{"compound": "cobalt digermanide", "space_group": "I4/mcm, no. 140", "method": "DFT-LDA", "electronic density of states near the Fermi level (within about 0.4 eV) [states/eV per atom]": 0.436}
{"compound": "V2TaWGe8", "space_group": "P-1, no. 2", "method": "r²SCAN+SOC", "electronic density of states near the Fermi level (within about 0.4 eV) [states/eV per atom]": 0.338, "VTaGe4–VWGe4 mixing energy (C2/m endmembers as reference) [meV atom⁻¹]": -1.342}
{"compound": "Si2CGe", "space_group": "P3m1", "method": "r²SCAN+SOC", "electronic density of states near the Fermi level (within about 0.4 eV) [states/eV per atom]": 0.146}
{"compound": "HfRe3S6Te2", "space_group": "P3m1, no. 156", "method": "rVV10", "electronic density of states near the Fermi level (within about 0.4 eV) [states/eV per atom]": 0.766, "G_VRH [GPa]": 12.45, "Hill-averaged Young's modulus [GPa]": 34.02, "second-order elastic constant C11 [GPa]": 69.30, "second-order elastic constant C12 [GPa]": 48.20, "second-order elastic constant C13 [GPa]": 24.90}
{"compound": "Nb3CuAu2Zn6", "space_group": "Cmmm, no. 65", "method": "optB88-vdW", "electronic density of states near the Fermi level (within about 0.4 eV) [states/eV per atom]": 0.411}
{"compound": "Ru3RhSn8", "space_group": "P422, no. 89", "system": "biaxially strained by +1% in the (100) plane", "method": "DFT (r2SCAN)", "electronic density of states near the Fermi level (within about 0.4 eV) [states/eV per atom]": 0.529, "strain energy E_s [meV atom⁻¹]": 2.929, "average of the two in-plane principal stresses (tension taken as positive) [GPa]": 2.337}
{"compound": "Ge5Si3C6", "space_group": "Cm", "method": "WC", "electronic density of states near the Fermi level (within about 0.4 eV) [states/eV per atom]": 0.100}
{"compound": "In2CuGa3O6", "space_group": "C2/m, no. 12", "method": "HSE12s", "electronic density of states near the Fermi level (within about 0.4 eV) [states/eV per atom]": 0.167, "CuGaO2–InGaO2 mixing energy (R-3m endmembers as reference) [meV atom⁻¹]": 126.0}
{"compound": "Mg5TaO6", "space_group": "C2/m, no. 12", "method": "vdW-DF2", "remark": "doubtful: a missing or small moment may come from starting with too little spin, or none", "electronic density of states near the Fermi level (within about 0.4 eV) [states/eV per atom]": 0.492}
{"compound": "Hf2TiV3In2C2", "space_group": "Fmmm, no. 69", "method": "r²SCAN+SOC", "electronic density of states near the Fermi level (within about 0.4 eV) [states/eV per atom]": 0.724}
{"compound": "Sn2PbSi", "space_group": "I-42d, no. 122", "method": "DFT-LDA", "electronic density of states near the Fermi level (within about 0.4 eV) [states/eV per atom]": 0.071, "G_VRH [GPa]": 30.79, "Hill-averaged Young's modulus [GPa]": 76.79, "second-order elastic constant C11 [GPa]": 80.08, "second-order elastic constant C12 [GPa]": 34.95, "second-order elastic constant C13 [GPa]": 36.31}
{"compound": "HfGeSe4", "space_group": "I41/a, no. 88", "system": "+2.4% [100] uniaxial strain, lateral dimensions fixed", "method": "DFT (PBEsol)", "electronic density of states near the Fermi level (within about 0.4 eV) [states/eV per atom]": 0.315, "strain energy E_s [meV atom⁻¹]": 4.892, "uniaxial stress σ (positive in tension) [GPa]": 2.783}
{"compound": "NiRhCo8", "space_group": "P4/m, no. 83", "method": "HSE03", "electronic density of states near the Fermi level (within about 0.4 eV) [states/eV per atom]": 0.451, "spin polarization near the Fermi level [%]": -53.55, "max. atomic spin moment m_s [μB]": 2.112, "RhCo4–NiCo4 mixing energy (I4/m endmembers as reference) [meV atom⁻¹]": 7.392}
{"compound": "CuAl", "space_group": "Pm-3m, no. 221", "method": "WC", "electronic density of states near the Fermi level (within about 0.4 eV) [states/eV per atom]": 0.323}
{"compound": "L10 FeCo", "space_group": "P4/mmm, no. 123", "observed": "FeCo (Pm-3m): ordered moment = 2.8 μB (for Fe, ordered alloy, approximate, neutron diffraction and magnetization)", "method": "HISS", "electronic density of states near the Fermi level (within about 0.4 eV) [states/eV per atom]": 0.138, "spin polarization near the Fermi level [%]": 73.57, "ω_max(Γ) of the simulation cell [cm⁻¹]": 308.5, "max. atomic spin moment m_s [μB]": 3.413}
{"compound": "LaRuGe", "space_group": "P4/nmm, no. 129", "method": "r²SCAN+SOC", "electronic density of states near the Fermi level (within about 0.4 eV) [states/eV per atom]": 0.675}
{"compound": "GeS2", "space_group": "Pa-3", "method": "MS2", "electronic density of states near the Fermi level (within about 0.4 eV) [states/eV per atom]": 0.293}
{"compound": "Sn4Ge7Si", "space_group": "P3m1, no. 156", "method": "WC", "electronic density of states near the Fermi level (within about 0.4 eV) [states/eV per atom]": 0.151}
{"compound": "RuRh2In3", "space_group": "P4/mmm", "method": "DFT (r2SCAN)", "electronic density of states near the Fermi level (within about 0.4 eV) [states/eV per atom]": 0.404, "ω_max(Γ) of the simulation cell [cm⁻¹]": 220.8}
{"compound": "MnV2O4", "space_group": "Fd-3m", "system": "on the lattice of ZnV2O4", "observed": "MnV2O4 (Fd-3m): ordered moment = 4.2 μB (for Mn, roughly, at 5 K, by neutron diffraction, on a powder)", "method": "r²SCAN+rVV10", "electronic density of states near the Fermi level (within about 0.4 eV) [states/eV per atom]": 0.562, "spin polarization near the Fermi level [%]": 97.07, "max. atomic spin moment m_s [μB]": 4.074}
{"compound": "Al3GaN2AsP", "space_group": "Cm, no. 8", "method": "vdW-DF-cx", "electronic density of states near the Fermi level (within about 0.4 eV) [states/eV per atom]": 0.155}
{"compound": "MgZrNi2", "space_group": "Immm, no. 71", "method": "HISS", "electronic density of states near the Fermi level (within about 0.4 eV) [states/eV per atom]": 0.521}
{"compound": "FePt2Ni2", "space_group": "C2/m", "method": "OFR2", "electronic density of states near the Fermi level (within about 0.4 eV) [states/eV per atom]": 1.174, "spin polarization near the Fermi level [%]": -45.27, "max. atomic spin moment m_s [μB]": 2.864}
{"compound": "Ca2Pd2Zn", "space_group": "C2/m", "method": "r²SCAN+D3(BJ)", "electronic density of states near the Fermi level (within about 0.4 eV) [states/eV per atom]": 0.385}
{"compound": "AlGa2PSb2", "space_group": "Cm, no. 8", "method": "optB88-vdW", "electronic density of states near the Fermi level (within about 0.4 eV) [states/eV per atom]": 0.064}
{"compound": "Zr3As4", "space_group": "I-43d, no. 220", "method": "DFT (PBEsol)", "electronic density of states near the Fermi level (within about 0.4 eV) [states/eV per atom]": 0.263, "G_VRH [GPa]": 69.90, "Hill-averaged Young's modulus [GPa]": 177.1, "second-order elastic constant C11 [GPa]": 228.3, "second-order elastic constant C12 [GPa]": 75.85, "second-order elastic constant C44 [GPa]": 65.97}
{"compound": "HfIr", "space_group": "Cmmm, no. 65", "method": "hybrid DFT (HSE06)", "electronic density of states near the Fermi level (within about 0.4 eV) [states/eV per atom]": 0.360, "ω_max(Γ) of the simulation cell [cm⁻¹]": 187.6}
{"compound": "SnPbGe7Si", "space_group": "Cm", "method": "SCAN", "electronic density of states near the Fermi level (within about 0.4 eV) [states/eV per atom]": 0.061}
{"compound": "Mo2Ru2CoIrSi6", "space_group": "Fmm2, no. 42", "system": "+2.4% shear, axes [010] and [001]", "method": "DFT (r2SCAN)", "electronic density of states near the Fermi level (within about 0.4 eV) [states/eV per atom]": 0.416, "strain energy E_s [meV atom⁻¹]": 0.797, "shearing stress (τ) [GPa]": 0.789}
{"compound": "La2Co4Sb3As", "space_group": "Amm2, no. 38", "method": "WC", "electronic density of states near the Fermi level (within about 0.4 eV) [states/eV per atom]": 0.750, "spin polarization near the Fermi level [%]": -34.53, "max. atomic spin moment m_s [μB]": 0.866}
{"compound": "Cu4In", "space_group": "I4/m", "method": "r²SCAN+D4", "electronic density of states near the Fermi level (within about 0.4 eV) [states/eV per atom]": 0.285}
{"compound": "NiAg3", "space_group": "C2/m, no. 12", "method": "DFT (r2SCAN)", "electronic density of states near the Fermi level (within about 0.4 eV) [states/eV per atom]": 0.615, "ω_max(Γ) of the simulation cell [cm⁻¹]": 226.1, "max. atomic spin moment m_s [μB]": 0.542}